{"formula": "Bi4IO4Sb", "sg": "C2/m", "xc": "SevenNet-0 (machine-learned potential)", "ΔE_f [eV/atom]": -0.84}
{"formula": "Co2Sn2Zr", "sg": "I4/mmm", "xc": "DFT-PBEsol", "volume per atom [Å³/atom]": 17.5}
{"formula": "CuTi", "sg": "Pm-3m", "case": "in the unit cell of ScCu", "xc": "DFT-r2SCAN", "remark": "doubtful", "DOS near E_F (about ±0.2 eV) [states/eV per atom]": 0.672, "spin polarization near the Fermi level [%]": -3.79}
{"formula": "Ir3Co5Si8", "sg": "Cm", "xc": "DFT-PBEsol", "DOS near E_F (about ±0.4 eV) [states/eV per atom]": 0.445, "spin polarization near the Fermi level [%]": -3.64, "highest spin moment of any atom [μ_B]": 0.468}
{"formula": "nickeline (AsNi)", "case": "-0.8% biaxial strain parallel to (0001)", "experiment": "unstrained AsNi (P63/mmc): volume = 14.07 Å³/atom (diffraction)", "xc": "SevenNet-0 (machine-learned potential)", "volume per atom [Å³/atom]": 14.3}
{"formula": "CdLiO4P", "sg": "I-4", "case": "+0.8% biaxial strain parallel to (110)", "xc": "DFT-PBE", "ΔE vs. the undeformed cell [meV/atom]": 0.310, "⟨σ_∥⟩ (tension positive) [GPa]": 0.651}
{"formula": "ordered Sc0.8In0.2N", "sg": "R-3m", "case": "[11-20] axis strained by +1.5%, remaining dimensions unchanged", "xc": "DFT-PBEsol", "calculated band gap [eV]": 0.38}
{"formula": "Sn2GeSiO8", "sg": "Cmm2", "case": "+1% biaxial strain in the (001) plane", "xc": "DFT-PBE", "average electron effective mass [m0]": 0.21}